r²SCAN run on Ca3 Mn1 Sn1 Te2 (P4/nmm) finished: E_form = -1.3 eV/atom
r²SCAN run on Ag1 Pb3 (Pm-3m) finished: E_form = 0.1 eV/atom
r²SCAN+rVV10 run on Cs3 I9 Sn2 (P3m1) finished: E_form = -1.1 eV/atom
r²SCAN run on CuRhF6 (R-3) finished: E_form = -1.8 eV/atom
r²SCAN run on Ca1 Cu1 Fe2 O5 (Cmcm) finished: E_form = -1.8 eV/atom
r²SCAN+D4 run on Cl1 Nb1 Ti1 (P4/nmm) finished: E_form = -0.8 eV/atom
r²SCAN run on BaNi2Sn2 (I4/mmm) finished: E_form = -0.4 eV/atom
HSE run on BaAuAs (P63/mmc) finished: E_form = -1.0 eV/atom
r²SCAN+rVV10 run on Zn(OH)2 (R-3m) finished: E_form = -1.3 eV/atom [expt.: Zn(OH)2 (phase not stated): formation enthalpy -642.2 kJ/mol (precipitate)]
r²SCAN run on Ca1 Cu1 N1 (I4/mmm) finished: E_form = -0.7 eV/atom
r²SCAN+rVV10 run on Co1 Li1 Se2 (I-42d) finished: E_form = -0.6 eV/atom
r²SCAN run on Fe1 O2 (P-31m) finished: E_form = -1.4 eV/atom
r²SCAN run on Fe1 Te2 Ti1 (P-3m1) finished: E_form = -0.4 eV/atom
r²SCAN+rVV10 run on Bi1 Li1 O2 (Ibam) finished: E_form = -1.6 eV/atom
r²SCAN run on Ag1 F4 Sr1 (I4/mcm) finished: E_form = -2.8 eV/atom
r²SCAN+rVV10 run on Na2 S3 Si1 (Cc) finished: E_form = -1.1 eV/atom
r²SCAN+U run on CuMn4Cr3F20 (P-1) finished: E_form = -2.8 eV/atom
r²SCAN+U run on Co2 Cs2 O5 (R32) finished: E_form = -1.2 eV/atom
r²SCAN run on Ba1 H8 Ir1 Mg2 (P-3m1) finished: E_form = -0.5 eV/atom
r²SCAN+rVV10 run on Ac1 P1 S4 Th2 (Pna2_1) finished: E_form = -2.2 eV/atom
r²SCAN run on Li3PdNb2O4 (R-3m) finished: E_form = -2.1 eV/atom
r²SCAN run on KAu4 (Cmcm) finished: E_form = -0.2 eV/atom
r²SCAN run on H8 Na1 Re1 (Amm2) finished: E_form = 0.0 eV/atom
GGA-PBE run on Mg1 Sr1 Zn1 (Pnma) finished: E_form = -0.2 eV/atom
r²SCAN run on Cs2 O3 Sn1 (Cmcm) finished: E_form = -1.8 eV/atom
HSEsol run on Br6 Cu1 In1 Rb2 (Fm-3m) finished: E_form = -1.2 eV/atom
r²SCAN run on Sc2NiPt (Fm-3m) finished: E_form = -0.9 eV/atom
r²SCAN run on SnNb3S6 (P63/mcm) finished: E_form = -1.2 eV/atom
r²SCAN+rVV10 run on Li2PbF6 (R-3) finished: E_form = -2.6 eV/atom
r²SCAN run on hexagonal MoTe2 finished: E_form = -0.3 eV/atom [expt.: MoTe2 (P21/m): formation enthalpy -84 kJ/mol (powder, 298.15 K, quoted from O'Hare and Hope)]
GGA-PBE run on CuAlS2 (Pnma) finished: E_form = -0.8 eV/atom
GGA-PBE run on Nb5Si3B (P63/mcm) finished: E_form = -0.7 eV/atom